DFT results

1. AlInPAs in Pmm2: DFT-PBEsol volume 24 Å³ per atom
2. SnSi4C5 in I-4: DFT-PBEsol energy of formation 0.0 eV per atom
3. InSrO6I in P312: GAM static permittivity 9
4. ZrTi2CuGa2 in I4/mmm: MACE-MPA-0 (machine-learned potential) bulk modulus 115 GPa
5. NiLaN in P42/mmc: rSCAN (remark: doubtful: it includes the strain energy of another functional's geometry) energy of formation -1.0 eV per atom
6. PbSn3S3Se in Cm: DFT-r2SCAN volume 26 Å³ per atom
7. lanthanum oxybromide (LaOBr) in P4/nmm: PBEsol+U (remark: without LO-TO splitting) top optical phonon 445 cm⁻¹
8. hexagonal gadolinium oxide in P-3m1, +2.25% [1-100]/[0001] shear strain: MACE-MPA-0 (machine-learned potential) lowest optical phonon at the zone centre (negative if imaginary) 91.18 cm⁻¹
9. Al3W8B in P422: DFT-HSE06 energy of formation 0.1 eV per atom
10. ilmenite nickel titanate in R-3: DSH (remark: not the ground state) computed band gap 5.2 eV
11. BaMg2Cu2 in I4/mmm, +0.75% uniaxial strain along [001]: SG4 computed band gap 0.0 eV
12. Li2IrGa in F-43m: vdW-DF2 volume 14 Å³ per atom [measured: Li2IrGa (Fm-3m): volume 13.77 Å³/atom (diffraction)]
13. silicon carbide (SiC) in Imm2, at 8 gigapascals: PET-MAD-S 1.6 (machine-learned potential) lowest optical phonon at the zone centre (negative if imaginary) 335.4 cm⁻¹
14. CaHgCl2 in R-3m: DFT-r2SCAN lowest optical phonon at the zone centre (negative if imaginary) 17.00 cm⁻¹, mean electronic relative permittivity 3.106, long-wavelength refractive index (mean over directions) 1.762, birefringence (extraordinary less ordinary index) -0.130
15. MgZn6O7 in Imm2: MACE-MPA-0 (machine-learned potential) energy of formation -1.7 eV per atom
16. Pb2CdS2Se in Cm: DFT-r2SCAN lowest optical phonon at the zone centre (negative if imaginary) 35.55 cm⁻¹, mean electronic relative permittivity 10.38, long-wavelength refractive index (mean over directions) 3.221